Compound & Space group & Case & measured & Theory & Remark & Result \\
\hline
Ni$_6$Zn$_2$N & Fm-3m & (111) slab, 16.6 Å thick layer & - & HSE06 hybrid DFT & doubtful: it includes the strain energy of another functional's geometry & γ$_{surf}$ 1.83 J/m2 \\
PtTeCl$_2$ & - & neutral Pt vacancy defect ($\mathrm{v_{Pt}}$) in a sheet, 32-atom simulation cell & - & r2SCAN+D3(BJ)-ATM & doubtful & valence band maximum below the vacuum level 6.63 eV \\
MnCo$_3$ & I4/mmm & (100) slab, 8.6 Å thick layer & - & r2SCAN meta-GGA & doubtful: it includes the strain energy of another functional's geometry & γ$_{surf}$ 1.92 J/m2 \\
Na$_2$TlAs & P2$_1$/m & (010) slab, 6.8 Å thick layer & - & HSE06 hybrid DFT & - & valence band maximum below the vacuum level 3.78 eV \\
Ti2VB2 & P4/mbm & - & - & r2SCAN meta-GGA & - & unit-cell edge length a 5.931 Å; unit cell dimension c 3.160 Å \\
Hf$_2$NbGa & P4/mmm & (110) slab, 9.7 Å thick layer & - & BEEF-vdW & - & work function Φ 4.51 eV \\
ScBiTe3 & R3m & sheet, 1 layer & - & r2SCAN+D3(BJ) & doubtful & valence band maximum below the vacuum level 6.17 eV \\
Ir$_2$RhCo$_4$Ni & P4/mmm & neutral Ir vacancy defect ($\mathrm{v_{Ir}}$) (next to 8 Co and 4 Rh), 32-atom simulation cell & - & PBEsol+DMFT & - & largest persistent d-electron local moment in the paramagnet 0.741 Bohr magnetons; instantaneous d-shell moment (maximum over sites) 1.636 Bohr magnetons \\
CaPt$_2$GaSn & P4/nmm & - & - & r2SCAN+SOC & doubtful: it includes the strain energy of another functional's geometry & heat of formation -0.82 eV/atom \\
Rb$_2$LiCoCl$_6$ & P-3m1 & neutral Cl vacancy defect ($\mathrm{v_{Cl}}$), 30-atom simulation cell & - & B1WC & doubtful & computed widest band gap in the vicinity of the Fermi level 0.903 eV \\
Cs$_4$Rb$_4$ZnHgBi$_4$ & C2/m & - & - & r2SCAN meta-GGA & doubtful & harmonic average of the effective mass of holes over crystal directions 1.268 m0 \\
MnIrCoGe & F-43m & - & - & DFT-LDA & - & average DOS within approximately ±0.4 eV of the Fermi level 0.515 states/eV per atom; spin polarization near E$_F$ 10.25 %; max. atomic spin moment m$_s$ 3.157 Bohr magnetons \\
Mn$_2$CoZn & P4mm & - & - & r2SCAN meta-GGA & doubtful: it includes the strain energy of another functional's geometry & heat of formation 0.14 eV/atom \\
CdCoC$_2$O$_6$ & R-3 & - & - & DFT (PBEsol) & - & unit-cell edge length a 4.779 Å; unit cell dimension c 15.44 Å \\
NbW$_4$Mo$_2$ & Fmm2 & - & - & DFT (PBEsol) & - & θ$_D$^el 387.2 K \\
MnFe$_3$Pt$_4$Ni$_8$ & Pmm2 & Au replacing Pt ($\mathrm{Au_{Pt}}$) (site 2 of 4), dopant: Au, 25% & - & DFT (PBEsol) & - & average DOS within approximately ±0.4 eV of the Fermi level 0.909 states/eV per atom; spin polarization near E$_F$ -42.32 %; total spin magnetic moment of the cell 18.6 Bohr magnetons; max. atomic spin moment m$_s$ 3.359 Bohr magnetons \\
Mg$_2$Pd$_4$Sn$_3$ & - & (001) slab, thickness ≈ 9 Å, indexed as {0001} in the underlying hexagonal cell & - & DFT (PBEsol) & - & work function Φ 4.68 eV \\
ordered inverse spinel dizinc titanate & - & - & Zn2TiO4 (cubic inverse spinel, Fd-3m): optical gap 3.44 eV (direct Tauc plot, phase assigned within multiphase powder, diffuse reflectance Tauc plot) & DSH & - & computed widest band gap in the vicinity of the Fermi level 5.509 eV; computed ε(lowest unoccupied) − ε(highest occupied) 5.509 eV \\
SrCaAu2Ga2 & P-3m1 & (11-20) surface, 9.1 Å film & - & HSE06 hybrid DFT & - & computed electronic band gap 0.00 eV \\
La2RuIr3 & P63/mmc & (10-10) surface, 14.1 Å film & - & HSE06 hybrid DFT & - & work function Φ 2.67 eV \\
Ba$_8$N$_4$BrClI$_2$ & P2/m & - & - & r2SCAN meta-GGA & - & heat of formation -1.46 eV/atom \\
H$_3$CuZnO$_3$Cl & P2$_1$/m & - & - & PBEsol+SOC & - & max. atomic spin moment m$_s$ 0.606 Bohr magnetons; magnitude of the largest atomic orbital magnetic moment 0.053 Bohr magnetons \\
Pb$_2$CdSn$_3$S$_6$ & P-1 & neutral Sn vacancy defect ($\mathrm{v_{Sn}}$) (5-fold site), 36-atom supercell, referenced to the pure elements & - & DFT (PBEsol) & - & defect formation enthalpy ΔH$_f$ 1.23 eV \\
MgHf$_2$C & P6$_3$/mmc & - & - & DFT (PBEsol) & - & average DOS within approximately ±0.4 eV of the Fermi level 0.644 states/eV per atom \\
TiCuAl$_4$ & I4/mmm & - & - & MACE-MPA-0 (machine-learned potential) & - & elastic stiffness coefficient c$_{44}$ 63.88 GPa; ν (Hill average) 0.292 \\
WRh$_3$ & P6$_3$/mmc & - & - & DFT-LDA & - & average DOS within approximately ±0.4 eV of the Fermi level 0.709 states/eV per atom \\
Zr$_2$Sn$_3$S$_3$Se$_7$ & Cm & atomically thin sheet, 2 ML & - & HSE06+D3(BJ) & - & computed electronic band gap 0.59 eV \\
CsRb$_2$Au$_3$As$_2$ & R-3m & Ag replacing Au ($\mathrm{Ag_{Au}}$), 1 in every 12 substituted & - & GAM & - & substitutional energy 0.40 eV \\
W$_2$Mo$_{13}$ & P-1 & - & - & HISS & - & computed electronic band gap 0.00 eV \\
SrAgO$_2$ & C2/m & (110) slab, 14.3 Å thick layer & - & DFT (PBEsol) & - & work function Φ 5.38 eV \\
CsLiTiF$_6$ & P312 & - & CsLiTiF6 (Pbcn): volume 15.73 Å³/atom (295 K, diffraction) & r2SCAN meta-GGA & - & cell volume per atom 17.1 A^3/atom \\
W$_2$MoGe$_2$Si$_4$ & I4mm & - & - & SevenNet-l3i5 (machine-learned potential) & - & heat of formation -0.26 eV/atom \\